First-principles data

PBE+U run on Mg₁₇Eu₂Ir₄ in I-42m finished: net magnetic moment = 0.62 μB per atom
r2SCAN+D3(BJ) run on Si₅C₇ in Cm, -0.5% biaxial strain in the (010) plane finished: density of states within about 0.4 eV of the Fermi level = 0.084 states/eV per atom
PBE+D3 run on KAu₃S₂ in C2/m, -2.25% biaxial strain in the (001) plane finished: mean electron effective mass = 0.39 electron masses
DFT-r2SCAN run on LiVO₂ in I4₁/amd finished: density of states within about 0.4 eV of the Fermi level = 0.384 states/eV per atom, largest spin moment on one atom = 1.707 μB
DFT-PBE run on vanadium(IV) carbide in Fm-3m, on the lattice of TaC finished: density of states within about 0.2 eV of the Fermi level = 0.804 states/eV per atom, mean Fermi velocity = 3.547 10⁵ m/s, shear modulus (Hill average) = 98.61 GPa, Young's modulus (Hill average) = 223.2 GPa, elastic constant C11 = 179.9 GPa, elastic constant C12 = 61.48 GPa [expt.: unstrained VC (cubic, Fm-3m): Young's modulus = 430 GPa]
WC run on In₂GaSe₃, free-standing 2D crystal, +0.5% uniaxial strain along a shortest lattice vector finished: hole mass (harmonic mean over directions) = 2.924 m_e
DFT-PBE run on Ti₃Si₃N₈ in P-6 finished: density = 3.271 g/cm³, mean distance to the nearest neighbour = 1.799 Å, lattice constant a = 8.080 Å, lattice constant c = 3.052 Å, mean distance from the Ti site to its 4 nearest neighbours = 1.908 Å
PET-OMAD-S (machine-learned potential) run on Y₃ScIn₂N₆ in Pmmm, +3% biaxial strain in the (001) plane, other dimensions held finished: energy relative to the unstrained cell = 28.37 meV/atom, mean in-plane stress, positive in tension = 10.69 GPa
MACE-MPA-0 (machine-learned potential) run on MnTiAsP in P3m1 finished: shear modulus (Hill average) = 54.28 GPa, Young's modulus (Hill average) = 126.2 GPa, elastic constant C11 = 99.58 GPa, elastic constant C12 = 15.13 GPa, elastic constant C13 = 60.89 GPa, elastic constant C33 = 132.5 GPa
DFT-PBEsol run on manganous sulfide in P4/nmm, at 2 GPa finished: net magnetic moment = 0.56 μB per atom
B3LYP+D3(BJ) run on Y₆InAlN₈ in C2/m finished: computed band gap = 2.17 eV
DFT-PBE run on La₂YAl₃O₉ in Cmmm finished: volume = 10.8 Å³ per atom
AM05 run on AlBN₂ in P3m1, at 4 GPa finished: mean electron effective mass = 0.49 electron masses
PBE+D3(BJ) run on Sb₄Se₃SI₄ in Pm, -2% uniaxial strain along [100] finished: energy relative to the unstrained cell = 1.133 meV/atom, uniaxial stress, positive in tension = -0.577 GPa
PBE+D3(BJ) run on WSeTe in R3m finished: formation energy = -0.29 eV per atom
DFT-PBEsol run on rosiaite (lead metaantimonate) finished: mean electronic relative permittivity = 4.584, long-wavelength refractive index (mean over directions) = 2.141, birefringence (extraordinary less ordinary index) = -0.058 [expt.: refractive index = 2.092 (at 589 nm, in the basal plane, immersion in Cargille liquids)]
revPBE+D3(BJ) run on NaP₂BiSe₆ in P2₁, +1% biaxial strain in the (001) plane, other dimensions held finished: hole mass (harmonic mean over directions) = 1.339 m_e
rigid-ion Morse (force field) run on BST 50/50 in R3m (remark: doubtful) finished: volume = 12.5 Å³ per atom
rigid-ion Morse (force field) run on m-zirconium(IV) oxide, +1.5% biaxial strain in the (001) plane finished: energy relative to the unstrained cell = 8.739 meV/atom, mean in-plane stress, positive in tension = 7.840 GPa
LAK run on ordered Sc₀.₅Al₀.₅N in Cm, +3% uniaxial strain along [001], other dimensions held finished: mean electron effective mass = 1.46 electron masses
SCAN run on GaN, sheet finished: mean electron effective mass = 0.24 electron masses
MACE-MPA-0 (machine-learned potential) run on Sn₂ZrTiO₆ in P4mm (remark: doubtful: it relaxed to a cell whose proportions differ from the given one's by over 8%) finished: volume = 15.0 Å³ per atom
DFT-r2SCAN run on NbMnCoTl in F-43m (remark: not the ground state) finished: density of states at the Fermi level = 0.925 states/eV per atom, mean Fermi velocity = 2.147 10⁵ m/s, spin polarisation near the Fermi level = -67.93 %, largest spin moment on one atom = 3.339 μB
PBE+D3 run on 21R-SiC in R3m, +1.5% biaxial strain in the (11-20) plane finished: hole mass (harmonic mean over directions) = 0.672 m_e, energy relative to the unstrained cell = 7.986 meV/atom, mean in-plane stress, positive in tension = 7.861 GPa [expt.: unstrained SiC (phase not stated): hole mass = 1 m_e]
DFT-PBEsol run on gamma-trisilicon tetranitride in Fd-3m finished: lowest optical phonon at the zone centre (negative if imaginary) = 309.9 cm⁻¹, mean electronic relative permittivity = 5.305, long-wavelength refractive index (mean over directions) = 2.303, birefringence (extraordinary less ordinary index) = 0.000 [expt.: Si3N4 (amorphous): refractive index = 2.05; Si3N4 (phase not stated): electronic permittivity = 4]
MACE-MPA-0 (machine-learned potential) run on IrCo2Ni in P3m1 finished: lowest optical phonon at the zone centre (negative if imaginary) = 92.16 cm⁻¹
SevenNet-0 (machine-learned potential) run on IrPdGe in P4/nmm finished: formation energy = -0.37 eV per atom
GFN1-xTB (tight binding) run on TaW₂MoS₈ in Pmm2 finished: density of states within about 0.4 eV of the Fermi level = 0.279 states/eV per atom, shear modulus (Hill average) = 30.62 GPa, Young's modulus (Hill average) = 78.62 GPa
DFT-PBEsol run on cupric selenide in F-43m finished: density of states within about 0.2 eV of the Fermi level = 0.778 states/eV per atom, mean Fermi velocity = 5.462 10⁵ m/s, shear modulus (Hill average) = 9.62 GPa, Young's modulus (Hill average) = 27.75 GPa, elastic constant C11 = 86.76 GPa, elastic constant C12 = 77.56 GPa
DFT (LDA) run on TaSbI in P3m1 finished: density of states within about 0.2 eV of the Fermi level = 0.733 states/eV per atom, mean Fermi velocity = 4.119 10⁵ m/s
r2SCAN+rVV10 run on lead zirconate titanate 50/50 in P4/mmm (remark: doubtful) finished: mean electron effective mass = 0.81 electron masses
PET-OMat-S (machine-learned potential) run on La₃Co₂ in R-3 finished: volume = 24.8 Å³ per atom